Calculated properties

Q: What does PET-OMAD-S (machine-learned potential) give for matlockite-type BaFCl (at p = 6 GPa)?
A: The elastic constant C44 is 22.08 GPa, the Poisson's ratio (Hill average) is 0.354, the longitudinal speed of sound in a polycrystal is 4.535 km/s, the transverse speed of sound in a polycrystal is 2.157 km/s and the elastic Debye temperature is 264.2 K.
Experimentally, BaFCl (P4/nmm) at ambient pressure has a C44 of 20.4 GPa (sound velocities).

Task: estimate the DFT-PBEsol result for ordered Sn0.5Ge0.5S0.5Se0.5 (R3m) (-1.5% biaxial strain parallel to (0001)).
Answer: elastic constant C44 47.63 GPa, energy relative to the unstrained cell 3.064 meV/atom, mean in-plane stress, positive in tension -1.401 GPa, Poisson's ratio (Hill average) 0.235, longitudinal speed of sound in a polycrystal 4.079 km/s and transverse speed of sound in a polycrystal 2.402 km/s